DFT results

hexagonal tungsten disilicide [P6222], +2% equibiaxial strain in (11-20) by PET-MAD-S 1.6 (machine-learned potential) => volume 13.7 Å³ per atom [observed: unstrained WSi2 (I4/mmm): volume = 13.48 Å³/atom (diffraction)]
ordered Sc0.5In0.5N [R-3m] by GGA-PBE => volume 12.3 Å³ per atom
NaCl-type tin monosulfide by CHGNet 0.3.0 (machine-learned potential) => volume 25.1 Å³ per atom [observed: volume = 24.39 Å³/atom (diffraction)]
ordered In0.4Ga0.6Sb [R3m] by PET-OMat-S (machine-learned potential) => volume 32.7 Å³ per atom
LuGaAl2O6 [R3] by GGA-PBE => volume 10.2 Å³ per atom
CsLiWO4 [F-43m] by GGA-PBE => volume 22.3 Å³ per atom
TeO2 (tellurium dioxide) [P42/mnm] by MACE-MPA-0 (machine-learned potential) => volume 15.0 Å³ per atom [observed: volume = 14.50 Å³/atom (diffraction)]
ReCl6 (rhenium hexachloride) [R-3], -2% [0001] uniaxial strain by r2SCAN+rVV10 => volume 23.3 Å³ per atom
zinc-blende Si0.5Ge0.5 by r²SCAN => volume 21.3 Å³ per atom
NiSi2 [Fm-3m] by r²SCAN => volume 13.0 Å³ per atom [observed: volume = 13.17 Å³/atom (diffraction)]
ordered BaTi0.5Zr0.5O3 [P4/mmm], under 3 GPa by GGA-PBEsol => volume 13.5 Å³ per atom
4H-ZnS [P63mc], -4.5% biaxial strain in the (0001) plane by revPBE+D3(BJ) => volume 18.0 Å³ per atom [observed: unstrained ZnS (4-layer polytype, P63mc): volume = 19.81 Å³/atom (diffraction)]